Computed values

| Formula | Space group | System | measured | Theory | Remark | Calculated band gap [eV] |
|---|---|---|---|---|---|---|
| CdAlBO₄ | Pnma | - | - | G0W0 with spin-orbit coupling | - | 5.81 |
| ErBiCl6 | Amm2 | - | - | DFT-HSE06 | 4f levels left out | 4.08 |
| RbCd2Cl5 | Cmcm | - | - | DFT-HSE06 | - | 4.21 |
| MgCd4Te5 | I-4m2 | - | - | DFT-HSE06 | - | 1.85 |
| MgGeP₂ (magnesium germanium phosphide) | I-42d | - | MgGeP2 (sphalerite, F-43m): band gap = 2.0 eV | DFT-HSE06 | - | 2.11 |
| AgIn₃As₂Te₂ | P-4m2 | start: HSE06 | - | GW (G0W0 from HSE06) | - | 0.53 |
| Cu₂ZnSiTe₂Se₂ | C2 | - | - | HSE06+D3 | - | 1.56 |
| 2H-gallium phosphide | - | - | GaP (P63mc): band gap = 2.19 eV (nanostructure, film, 10 K, photoluminescence excitation) | r²SCAN+rVV10 | - | 1.72 |
| SrPbO₂ | P2₁/m | - | - | DFT-HSE06 | - | 3.21 |
| Na₇Sr₈Mn₈AgH₄₈ | Cm | - | - | DFT-r2SCAN | - | 0.66 |
| PbCd₃Zn₈Te₁₂ | P1 | - | - | DD-RSH-CAM with spin-orbit coupling | - | 1.62 |
| BiTaO4 | P-1 | - | band gap = 2.77 eV (powder, UV-visible diffuse reflectance) | DD-RSH-CAM with spin-orbit coupling | - | 4.44 |
| LaMn₂B₆ | Immm | no spin | - | DFT-r2SCAN | - | 0.00 |
| Mn₂TiO₄ (manganese orthotitanate) | P4₃22 | - | - | r²SCAN+U | - | 1.78 |
| BiB₃O₆ (bismuth triborate) | C2 | - | band gap = 4.55 eV (single crystal) | r²SCAN+rVV10 | - | 4.28 |
| Y₆MnBi₂ | P-62m | - | - | r²SCAN+rVV10 | - | 0.00 |
| Ba₂Zr₇O₁₆ | R-3 | - | - | DFT-HSE06 | - | 5.46 |
| CsGeVS₅ | P-1 | - | - | G0W0 with spin-orbit coupling | - | 1.91 |
| Ba₂Sc₂O₅ | Pbam | - | - | r²SCAN+rVV10 | - | 3.08 |
| TiTa₃Si₂ | Fmm2 | - | - | DFT-r2SCAN | - | 0.00 |
| ordered Tl₂Te₀.₅Se₂.₅ | P-1 | - | - | DFT-HSE06 | - | 1.00 |
| CuIn₂₄As₇Te₂₄ | P1 | - | - | r²SCAN+rVV10 | - | 0.05 |
| Bi₁₁In₂₀GaSe₄₈ | F222 | - | - | HSEsol | - | 1.54 |
| RaBa(O₂)₂ | Cmmm | - | - | DFT-HSE06 | - | 3.94 |